Computed values

| crystal | symmetry | system | measured | theory | remark | result |
|---|---|---|---|---|---|---|
| (311)-oriented CaF2 surface | Fm-3m | thickness t = 11.4 Å | CaF2 (Fm-3m): surface energy 0.45 J/m² (experimental) | SevenNet-0+D3(BJ) (machine-learned potential) | - | surface energy 1.17 J m⁻² |
| (100)-oriented Ba2Cu2O3 surface | C2/m | thickness t = 12.9 Å | - | MACE-MPA-0 (machine-learned potential) | - | surface energy 0.54 J m⁻² |
| Ca5GaGe2 | I4/mcm | Si substitutional on Ge, on 1 of 8 sublattice sites | - | HSE12s | - | density of states within about 0.4 eV of the Fermi energy 0.512 states/eV per atom |
| (11-20)-oriented MgAuP surface | P3m1 | thickness t = 10.3 Å | - | vdW-DF3-opt1 | doubtful: it includes the strain energy of another functional's geometry | surface energy 0.80 J m⁻² |
| Sr2AlNbO6 | I4/m | neutral missing O atom (site 2 of 2), 40-atom host supercell, chemical potentials taken from the elemental phases | - | PBEsol | - | E_form 6.47 eV |
| Y4Co2In3Ga | Cm | - | - | PBEsol | - | mass density 6.758 g/cc; mean distance to the closest neighbouring atom 2.662 Å; cell length a 11.23 Å; unit-cell parameter b 3.696 Å; unit-cell parameter c 11.28 Å; β angle of the conventional unit cell 111.2 degrees |
| (10-10)-oriented NbW2 surface | P-3m1 | thickness t = 7.8 Å | - | r2SCAN+SOC | - | work function φ 3.95 eV |
| RuSn | Pm-3m | neutral H in an interstitial position, supercell size: 32 atoms | - | r²SCAN | - | maximum host-atom displacement 0.099 Å |
| Zr2TiAl3 | P63/mmc | - | - | PBEsol | - | C33 201.3 GPa; C44 61.09 GPa; Hill-averaged Poisson ratio 0.261; longitudinal sound velocity v_l (polycrystalline) 6.502 km s⁻¹; aggregate shear-wave velocity V_S 3.697 km s⁻¹; Debye temperature from elastic constants 466.7 K |
| FeCoPt | I4mm | - | - | PBEsol+SOC | - | net magnetic moment μ 1.55 μ_B/atom |
| Er | P63/mmc | - | ordered moment 9 μB (hcp, for Er, neutron diffraction) | LDA | - | density of states within about 0.2 eV of the Fermi energy 16.27 states/eV per atom; avg. Fermi velocity v_F 0.264 10⁵ m/s; electron spin polarization in an energy window around E_F -93.80 %; maximum spin magnetic moment on a single atom 2.325 μB |
| U2AsN2 | P-3m1 | Si substitutional on As, 25% Si doping | - | PBEsol | - | cell length a 3.771 Å; unit-cell parameter c 6.632 Å; doped-site bond distance d_avg, averaged over the 6 nearest neighbours 2.891 Å; relative change in volume per atom -0.461 % |
| BaCaIrZn6 | P3m1 | - | - | r²SCAN | - | density of states within about 0.4 eV of the Fermi energy 0.428 states/eV per atom |
| InSb3STe5 | Cm | ultrathin sheet, 3 layers thick | - | HISS | doubtful | ionization potential (IP) 5.51 eV |
| FePt2Ni | C2/m | - | - | MACE-MPA-0 (machine-learned potential) | - | atomic volume 13.8 Å3/atom |
| (100)-oriented perovskite GdInO3 surface | - | thickness t = 8.8 Å | - | HSE06 | - | calculated band gap E_g 3.17 eV |
| ordered Sn0.2Ge0.6Si0.2 | Cm | neutral missing Si atom (site 2 of 2), supercell size: 30 atoms | - | AM05 | - | density of states within about 0.4 eV of the Fermi energy 0.232 states/eV per atom |
| In8AlGaP6Sb4 | C2 | - | - | PBEsol | - | E_mix (ref. In4AlP3Sb2 and In4GaP3Sb2, both Imm2) 0.356 meV atom⁻¹ |
| La2AgCu | Pmc21 | - | - | WC | - | density of states within about 0.2 eV of the Fermi energy 0.775 states/eV per atom |
| InGaAl3As5 | Cm | - | - | r²SCAN | - | formation energy from the elements -0.54 eV atom⁻¹ |
| NiB | I41/amd | - | NiB (Cmcm): volume 8.02 Å³/atom (diffraction) | PBEsol | - | atomic volume 7.9 Å3/atom |
| D019 MoCo3 | - | - | - | PBEsol+DMFT | - | largest paramagnetic-state d-shell local moment at long times 0.265 μB; maximum instantaneous local moment of a d shell 1.770 μB |
| (110)-oriented Ti2MnFe surface | Fm-3m | thickness t = 6.2 Å | - | PBEsol | - | work function φ 4.62 eV |
| PdSiGe2P2 | P1 | - | - | r²SCAN | - | formation energy from the elements -0.21 eV atom⁻¹ |
| TaMoS2Se2 | Pmc21 | ultrathin sheet, 4 layers thick | - | r2SCAN+rVV10 | - | calculated band gap E_g 0.00 eV |
| Y2NiSi3 | P6/mmm | neutral B in an interstitial position, 24-atom host supercell, chemical potentials taken from the elemental phases | - | optB88-vdW | doubtful: it includes the strain energy of another functional's geometry | E_form 1.33 eV |
| Hf3Co | Cmcm | Rh substitutional on Co, 25% Rh doping | - | LDA | - | density of states within about 0.4 eV of the Fermi energy 1.170 states/eV per atom |
| TiV3C2P2 | P3m1 | - | - | PBEsol | - | atomic volume 11.1 Å3/atom |
| Y3Zn2Ga | P-3m1 | - | - | PBEsol | - | C33 142.5 GPa; C44 34.53 GPa; Hill-averaged Poisson ratio 0.261; longitudinal sound velocity v_l (polycrystalline) 4.547 km s⁻¹; aggregate shear-wave velocity V_S 2.587 km s⁻¹; Debye temperature from elastic constants 306.3 K |
| (110)-oriented Ti2RuNiSb2 surface | I-42d | thickness t = 8.5 Å | - | HISS | - | electron affinity 3.77 eV |
| (010)-oriented RhCu5 surface | C2/m | thickness t = 7.3 Å | - | LDA | - | calculated band gap E_g 0.00 eV |
| Rb2FeSe2O6 | R-3m | In substitutional on Fe, on 1 of 4 sublattice sites | - | M08-HX | - | calculated HOMO-LUMO energy gap ΔE_HL 2.111 eV; net magnetic moment of the simulation cell (spin only) 11 μB; maximum spin magnetic moment on a single atom 3.768 μB |